DFT results

PBE gives the (100) surface of HgMg2SeTe2 in Imm2 (4.5 Å film) an E_vac − E_CBM of 3.63 eV.
PBEsol gives Te substituting for I in a sheet of NbS2I2 (8.33% Te) an E_vac − E_CBM of 4.99 eV.
r2SCAN gives a 2D form of 3R-molybdenum ditelluride (number of layers: 2) (remark: doubtful) an E_vac − E_CBM of 3.91 eV. Experimentally, MoTe2 (P63/mmc) has an electron affinity of 4.14 eV (film, 5.6 nm, UPS valence edge combined with the Tauc gap).
PBE+D3(BJ) predicts that a 2D form of 3R-molybdenum diselenide in R3m (number of layers: 4) (remark: doubtful) has an E_vac − E_CBM of 4.16 eV.
r2SCAN+D3(BJ) predicts that the InGaNAs (11-20) surface in R3m (d_slab = 3.7 Å) has an E_vac − E_CBM of 3.91 eV.
PBEsol predicts that the (001) surface of TiGe2O6 in C2 (17.3 Å film) has an E_vac − E_CBM of 4.26 eV.
HSE06@PBE gives the tetragonal barium peroxide (001) surface in I4/mmm (d_slab = 13.5 Å) an E_vac − E_CBM of 1.67 eV.
PBE gives a (001)-oriented film of zirconium silicate (ZrSiO4) (approx. thickness 13 Å, Se instead of the outermost O) an E_vac − E_CBM of 4.19 eV.
r2SCAN+rVV10 gives the GaAl3AsSb3 (11-20) surface in R3m (d_slab = 10.8 Å) an E_vac − E_CBM of 4.29 eV.
HSE06@PBE predicts that a 2D form of SnGeBi4Te8 in C2/m (1 monolayer) has an E_vac − E_CBM of 4.08 eV.
PBEsol predicts that the (001) surface of orthorhombic BaBr2 in Pnma (19.7 Å film) has an E_vac − E_CBM of 1.92 eV.
PBEsol predicts that the SnSi2Ge3 (100) surface in I-4m2 (8.1 Å slab, dangling bonds saturated with H) has an E_vac − E_CBM of 3.56 eV.
r2SCAN predicts that the (11-20) surface of Al2NP in P3m1 (3.5 Å film) has an E_vac − E_CBM of 2.90 eV.
PW91 gives the (100) surface of In2O3 in C2/m (5.8 Å film) an E_vac − E_CBM of 5.52 eV. When In2O3 (Ia-3) is measured, the electron affinity is 4.45 eV.
PBE0@PBE predicts that a (0001) film of Ge3N4 (about 8 Å thick, with P for the outermost N) has an E_vac − E_CBM of 4.16 eV.
PBEsol gives the ordered Cd0.5Hg0.5S (11-20) surface in R3m (d_slab = 4.2 Å) an E_vac − E_CBM of 4.27 eV.